Q: What does PBE give for trigonal ScBN₂ [P3m1, #156]?
A: The formation energy from the elements is -0.7 eV per atom.

Q: What does r²SCAN+SOC give for rhombohedral Cd₆Zn₂S₃Se₅ [R3m, #160] (remark: doubtful: it includes the strain energy of another functional's geometry)?
A: The formation energy from the elements is -0.6 eV per atom.

Task: estimate the PBE+D3(BJ) result for monoclinic Zr₃VS₈ [P2/m, #10].
Answer: formation energy from the elements -1.5 eV per atom

Q: What does PBE give for cubic LiLu₄AlS₈ [F4̄3m, #216] (remark: doubtful: it includes the strain energy of another functional's geometry)?
A: The formation energy from the elements is -1.8 eV per atom.

Task: estimate the PBEsol result for hexagonal CuInO₂ [P6̄m2, #187].
Answer: formation energy from the elements -0.9 eV per atom

Q: What does PBE give for hexagonal CdS [P6₃/mmc, #194]?
A: The formation energy from the elements is -0.5 eV per atom.
In experiments on CdS (ZnS type), the formation enthalpy is -162 kJ/mol.

Task: estimate the PBE result for tetragonal Ga₂SbAs [P4̄m2, #115] (remark: doubtful: it includes the strain energy of another functional's geometry).
Answer: formation energy from the elements -0.2 eV per atom

Q: What does MACE-MPA-0 (machine-learned potential) give for trigonal ZrMoN₂ [P3̄m1, #164]?
A: The formation energy from the elements is -0.7 eV per atom.

Q: What does SevenNet-l3i5+D3(BJ) (machine-learned potential) give for monoclinic MgCd₂HgS₄ [Cm, #8]?
A: The formation energy from the elements is -0.8 eV per atom.

Task: estimate the SCAN result for orthorhombic TaTi₂Al₆ [C222, #21].
Answer: formation energy from the elements -0.1 eV per atom

Task: estimate the PBE result for tetragonal Tb₄CoP [P4/mcc, #124].
Answer: formation energy from the elements -0.5 eV per atom

Q: What does r2SCAN give for rutile GeO₂ [P4₂/mnm, #136]?
A: The formation energy from the elements is -1.8 eV per atom.
Experimentally, it has a formation enthalpy of -580.1 kJ/mol (298.15 K).

Q: What does SevenNet-l3i5 (machine-learned potential) give for orthorhombic HfZr₃O₈ [Pmm2, #25]?
A: The formation energy from the elements is -3.4 eV per atom.

Task: estimate the PBE result for tetragonal Mg₂SnTiO₆ [P4/mmm, #123].
Answer: formation energy from the elements -2.0 eV per atom

Q: What does PBE give for tetragonal GeBi₂Se₂Te₂ [I4̄m2, #119]?
A: The formation energy from the elements is -0.1 eV per atom.

Q: What does rev-vdW-DF2 give for trigonal GaBNSb [P3m1, #156]?
A: The formation energy from the elements is 0.0 eV per atom.